evGW0 gives BaCa2Bi2 (#164) a theoretical band gap of 2.0 eV.

r²SCAN+U gives MnB2O4 (C2221) a largest atomic moment of 4.14 μB, a magnetisation of 0.00 T and a lead of parallel spins over the best other order of -20.3 meV per magnetic atom.

PBE predicts that RbAg (#221) has a formation energy of 0.1 eV/atom.

r²SCAN+U predicts that Cr2VO6 (Cm) has a largest atomic moment of 2.14 μB, a magnetisation of 0.67 T, a size of the spin polarisation at Fermi level of 100 % and a lead of parallel spins over the best other order of 20 meV per magnetic atom.

r²SCAN, on the structure from r²SCAN gives ZrTaN3 (#62) an electronic permittivity in r2SCAN of 11.55.

HSE06 gives strontium bromoiodide (SrIBr) (#62) a theoretical least direct gap of 4.56 eV. Experiment gives SrIBr (Pnma) an optical gap of 5.7 eV (78 K).

r2SCAN gives Lu2InH (I-4m2) a shear modulus of 40.7 GPa and a Young's modulus of 102 GPa.

r²SCAN+rVV10 gives Cs4BeP2 (#12) a density of 3.99 g/cm³, an energy above competing phases of 41 meV/atom and a cohesive energy of 2.50 eV/atom.

r2SCAN gives CaMnP2 (P21/m) a largest atomic moment of 3.52 μB, a magnetisation of 0.00 T, a size of the spin polarisation at Fermi level of 0.0 % and a lead of parallel spins over the best other order of -433 meV per magnetic atom.

r²SCAN+rVV10 gives Ba2BiNbN2 (P21/m) a net magnetic moment of 0.0 μB/atom.

HSE06 gives RbBi2IF6 (#65) a theoretical band gap of 4.6 eV.

r2SCAN predicts that K2CaH4 (#139) has a density of 1.48 g/cm³ and an energy above competing phases of 28 meV/atom.

HSE06 gives CdTeO4 (I41md) a theoretical band gap of 0.7 eV.

r²SCAN+rVV10 predicts that Li2Mn3Te4 (#12) has a theoretical band gap of 1.6 eV.

r2SCAN predicts that Sc2Hf6Zr (#63) has a net magnetic moment of 0.0 μB/atom.

HSE06+D3 gives LiOsWO6 (Pbcn) a theoretical least direct gap of 1.83 eV and a density of 8.33 g/cm³.